Simulation summary

Ni2AuAg (space group No. 10) | revPBE | mean atomic volume: 15 A^3/atom
argutite (GeO2), under uniaxial strain of -1% in the [001] direction | GGA-PBEsol | mean atomic volume: 9 A^3/atom [expt.: unstrained GeO2 (P42/mnm): volume = 9.26 Å³/atom (diffraction)]
Ge7C (space group No. 156), +0.8% (0001) biaxial strain | r²SCAN | mean atomic volume: 20 A^3/atom
In2TeSe (space group No. 160) | PET-OMAD-S+D3(BJ) (machine-learned potential) | mean atomic volume: 30 A^3/atom
SiGe (space group No. 160) | rVV10 | mean atomic volume: 22 A^3/atom
baddeleyite-type TiO2 (space group P21/c), at 7.5 GPa | SevenNet-l3i5 (machine-learned potential) | mean atomic volume: 10 A^3/atom [expt.: TiO2 (P21/c) at ambient pressure: volume = 8.68 Å³/atom (diffraction)]
WZ InAs, +1% (0001) biaxial strain | GFN1-xTB (tight binding) | mean atomic volume: 28 A^3/atom [expt.: unstrained InAs (F-43m): volume = 27.79 Å³/atom (diffraction)]
monoclinic ZrO2 (space group No. 14), under an applied pressure of 16 GPa | rigid-ion Morse (force field) | mean atomic volume: 11 A^3/atom [expt.: ZrO2 (P21/c) at ambient pressure: volume = 11.74 Å³/atom (diffraction)]
La2YScO6 (space group No. 38) | PET-MAD-S 1.6 (machine-learned potential) | mean atomic volume: 15 A^3/atom
cubic MgO2 | PET-MAD-S 1.6 (machine-learned potential) | mean atomic volume: 9 A^3/atom
Ti2Ru4IrAl3 (space group No. 99), -1.6% (001) biaxial strain | GGA-PBEsol | mean atomic volume: 13 A^3/atom
gamma-P3N5 | PET-OMat-S (machine-learned potential) | mean atomic volume: 10 A^3/atom [expt.: volume = 9.25 Å³/atom (diffraction)]